{"compound": "Ta2Ti3N5", "space_group": "P-6m2", "method": "DFT (r2SCAN)", "calculated density [g cm⁻³]": 9.357, "mean NN distance [Å]": 2.175, "a-axis lattice constant [Å]": 2.916, "c [Å]": 13.87, "avg. NN distance at the Ti site (6 neighbors) [Å]": 2.173}
{"compound": "quaternary Heusler MnCoNiSn", "space_group": "F-43m", "method": "DFT (r2SCAN)", "calculated density [g cm⁻³]": 8.791, "mean NN distance [Å]": 2.614, "a-axis lattice constant [Å]": 6.038, "avg. NN distance at the Sn site (8 neighbors) [Å]": 2.614}
{"compound": "TiW2", "space_group": "Fd-3m", "method": "DFT (r2SCAN)", "calculated density [g cm⁻³]": 13.40, "mean NN distance [Å]": 2.782, "a-axis lattice constant [Å]": 7.440, "minimum W–neighbor distance d_min [Å]": 2.630}
{"compound": "SrZn2In", "space_group": "F-43m", "method": "DFT (r2SCAN)", "calculated density [g cm⁻³]": 6.008, "mean NN distance [Å]": 3.104, "a-axis lattice constant [Å]": 7.168, "avg. NN distance at the Zn site (8 neighbors) [Å]": 3.104}
{"compound": "NaAg3Cl3Br", "space_group": "P4/mmm", "method": "DFT (r2SCAN)", "calculated density [g cm⁻³]": 4.968, "mean NN distance [Å]": 2.797, "a-axis lattice constant [Å]": 5.595, "c [Å]": 5.690, "avg. distance from Na to its 6 NNs [Å]": 2.813, "avg. distance from Ag to its 6 NNs [Å]": 2.813}
{"compound": "BaPb3Ga4O10", "space_group": "P1", "method": "DFT-PBEsol", "calculated density [g cm⁻³]": 7.238, "mean NN distance [Å]": 1.969, "a-axis lattice constant [Å]": 5.755, "cell length b [Å]": 6.243, "c [Å]": 8.474, "avg. NN distance at the Ba site (7 neighbors) [Å]": 2.738}
{"compound": "In", "space_group": "Cmcm", "method": "DFT-PBEsol", "calculated density [g cm⁻³]": 7.395, "mean NN distance [Å]": 3.237, "a-axis lattice constant [Å]": 3.237, "cell length b [Å]": 6.013, "c [Å]": 5.298, "avg. NN distance at the In site (12 neighbors) [Å]": 3.320, "measured": "In (A6, I4/mmm): density = 7.31 g/cm³ (298 K)"}
{"compound": "Cd4SSe2Te", "space_group": "P-4m2", "method": "DFT (r2SCAN)", "calculated density [g cm⁻³]": 5.404, "mean NN distance [Å]": 2.649, "a-axis lattice constant [Å]": 4.391, "c [Å]": 12.23, "avg. NN distance at the Cd site (4 neighbors) [Å]": 2.678}
{"compound": "AlYO3", "space_group": "P21/m", "method": "DFT (r2SCAN)", "calculated density [g cm⁻³]": 3.956, "mean NN distance [Å]": 1.938, "a-axis lattice constant [Å]": 5.038, "cell length b [Å]": 3.195, "c [Å]": 8.681, "lattice parameter β (conventional cell) [degrees]": 100.1, "measured": "AlYO3 (perovskite, Pnma): density = 5.37 g/cm³ (single crystal)"}
{"compound": "MgMoO4", "space_group": "I41/amd", "method": "r2SCAN+rVV10", "calculated density [g cm⁻³]": 4.125, "mean NN distance [Å]": 1.809, "a-axis lattice constant [Å]": 6.712, "c [Å]": 6.585, "minimum Mo–neighbor distance d_min [Å]": 1.764}
{"compound": "V2Se3", "space_group": "R-3c", "method": "DFT (r2SCAN)", "remark": "not the ground state; doubtful", "calculated density [g cm⁻³]": 6.088, "mean NN distance [Å]": 2.473, "a-axis lattice constant [Å]": 6.182, "c [Å]": 16.75, "avg. NN distance at the V site (6 neighbors) [Å]": 2.504}
{"compound": "BeCd3Se2Te2", "space_group": "Fmm2", "method": "DFT (r2SCAN)", "calculated density [g cm⁻³]": 5.554, "mean NN distance [Å]": 2.477, "a-axis lattice constant [Å]": 8.598, "cell length b [Å]": 8.741, "c [Å]": 12.08, "avg. distance from Be to its 4 NNs [Å]": 2.367}
{"compound": "La2GaZn2Ge", "space_group": "P-6m2", "method": "DFT (r2SCAN)", "calculated density [g cm⁻³]": 6.466, "mean NN distance [Å]": 2.756, "a-axis lattice constant [Å]": 4.294, "c [Å]": 8.862, "avg. NN distance at the Zn site (3 neighbors) [Å]": 2.479}
{"compound": "SnSi3", "space_group": "Pmmn", "method": "DFT (r2SCAN)", "calculated density [g cm⁻³]": 3.598, "mean NN distance [Å]": 2.403, "a-axis lattice constant [Å]": 4.035, "cell length b [Å]": 8.086, "c [Å]": 5.742, "avg. NN distance at the Sn site (4 neighbors) [Å]": 2.585}
{"compound": "Hf2TeSe3", "space_group": "Cm", "method": "r2SCAN+D3(BJ)", "calculated density [g cm⁻³]": 7.436, "mean NN distance [Å]": 2.699, "a-axis lattice constant [Å]": 14.44, "cell length b [Å]": 3.806, "c [Å]": 6.588, "lattice parameter β (conventional cell) [degrees]": 117.1}
{"compound": "B2 VRu", "method": "DFT-PBEsol", "calculated density [g cm⁻³]": 9.640, "mean NN distance [Å]": 2.572, "a-axis lattice constant [Å]": 2.970, "avg. NN distance at the Ru site (12 neighbors) [Å]": 2.704, "measured": "a = 3 Å (diffraction)"}
{"compound": "AgCo2BO4", "space_group": "I-42m", "method": "DFT (r2SCAN)", "remark": "not the ground state", "calculated density [g cm⁻³]": 6.037, "mean NN distance [Å]": 1.713, "a-axis lattice constant [Å]": 4.716, "c [Å]": 7.433, "avg. NN distance at the Co site (4 neighbors) [Å]": 1.991}
{"compound": "NbAu3", "space_group": "P4/nmm", "method": "DFT (r2SCAN)", "calculated density [g cm⁻³]": 15.97, "mean NN distance [Å]": 2.863, "a-axis lattice constant [Å]": 3.481, "c [Å]": 11.73, "avg. NN distance at the Nb site (9 neighbors) [Å]": 2.870}
{"compound": "AlPt2Si2", "space_group": "C2/m", "method": "DFT (r2SCAN)", "calculated density [g cm⁻³]": 9.769, "mean NN distance [Å]": 2.446, "a-axis lattice constant [Å]": 5.492, "cell length b [Å]": 6.880, "c [Å]": 4.519, "lattice parameter β (conventional cell) [degrees]": 109.5}
{"compound": "La2Cu2GeSn", "space_group": "P-6m2", "method": "DFT (r2SCAN)", "calculated density [g cm⁻³]": 6.979, "mean NN distance [Å]": 2.790, "a-axis lattice constant [Å]": 4.437, "c [Å]": 8.322, "avg. NN distance at the La site (14 neighbors) [Å]": 3.424}
{"compound": "TiRuAl", "space_group": "P-62m", "method": "DFT-PBEsol", "calculated density [g cm⁻³]": 6.584, "mean NN distance [Å]": 2.582, "a-axis lattice constant [Å]": 7.122, "c [Å]": 3.030, "avg. NN distance at the Ru site (11 neighbors) [Å]": 2.701}
{"compound": "Ta3Cd", "space_group": "Cmmm", "method": "DFT (r2SCAN)", "calculated density [g cm⁻³]": 14.66, "mean NN distance [Å]": 2.845, "a-axis lattice constant [Å]": 3.395, "cell length b [Å]": 4.567, "c [Å]": 9.570, "avg. NN distance at the Cd site (14 neighbors) [Å]": 3.121}
{"compound": "Ag2TeO4", "space_group": "Fddd", "method": "DFT-PBEsol", "calculated density [g cm⁻³]": 6.272, "mean NN distance [Å]": 1.962, "a-axis lattice constant [Å]": 6.244, "cell length b [Å]": 10.89, "c [Å]": 12.69, "avg. NN distance at the Te site (4 neighbors) [Å]": 1.855}
{"compound": "LuAg2GaS4", "space_group": "I-4", "method": "hybrid DFT (HSE06)", "calculated density [g cm⁻³]": 5.091, "mean NN distance [Å]": 2.396, "a-axis lattice constant [Å]": 5.802, "c [Å]": 11.41, "avg. NN distance at the Lu site (4 neighbors) [Å]": 2.559}
{"compound": "GeSnC3", "space_group": "R-3m", "method": "r2SCAN+rVV10", "calculated density [g cm⁻³]": 6.029, "mean NN distance [Å]": 1.795, "a-axis lattice constant [Å]": 3.280, "c [Å]": 40.32, "avg. NN distance at the Sn site (3 neighbors) [Å]": 2.090}
{"compound": "Ba2Ag2S3O", "space_group": "Fmmm", "method": "DFT (r2SCAN)", "calculated density [g cm⁻³]": 5.192, "mean NN distance [Å]": 2.541, "a-axis lattice constant [Å]": 8.326, "cell length b [Å]": 9.499, "c [Å]": 9.746, "avg. distance from O to its 2 NNs [Å]": 2.189}
{"compound": "Ca3Sr3As4P2", "space_group": "P-62m", "method": "DFT (r2SCAN)", "calculated density [g cm⁻³]": 3.699, "mean NN distance [Å]": 2.776, "a-axis lattice constant [Å]": 8.040, "c [Å]": 5.971, "avg. NN distance at the Ca site (6 neighbors) [Å]": 3.073}
{"compound": "Ba6Bi3IBr2", "space_group": "C2/m", "method": "DFT (r2SCAN)", "calculated density [g cm⁻³]": 5.339, "mean NN distance [Å]": 3.496, "a-axis lattice constant [Å]": 8.839, "cell length b [Å]": 15.30, "c [Å]": 8.517, "lattice parameter β (conventional cell) [degrees]": 110.3}
{"compound": "SiGe", "space_group": "R3m", "method": "DFT (r2SCAN)", "calculated density [g cm⁻³]": 3.926, "mean NN distance [Å]": 2.399, "a-axis lattice constant [Å]": 3.917, "c [Å]": 67.34, "avg. NN distance at the Ge site (4 neighbors) [Å]": 2.401}
{"compound": "CuZn2Ge", "space_group": "P63/mmc", "method": "DFT (r2SCAN)", "calculated density [g cm⁻³]": 7.345, "mean NN distance [Å]": 2.487, "a-axis lattice constant [Å]": 4.185, "c [Å]": 7.959, "avg. NN distance at the Cu site (11 neighbors) [Å]": 2.653}
{"compound": "Sc4Rh4TeS3", "space_group": "P-43m", "method": "DFT (r2SCAN)", "calculated density [g cm⁻³]": 6.242, "mean NN distance [Å]": 2.586, "a-axis lattice constant [Å]": 6.008, "avg. distance from Te to its 4 NNs [Å]": 2.648, "avg. distance from S to its 4 NNs [Å]": 2.586}
{"compound": "Zr3S4Se2", "space_group": "P31m", "method": "HSE06+D3", "calculated density [g cm⁻³]": 4.277, "mean NN distance [Å]": 2.582, "a-axis lattice constant [Å]": 6.401, "c [Å]": 6.126, "avg. distance from Zr to its 6 NNs [Å]": 2.598}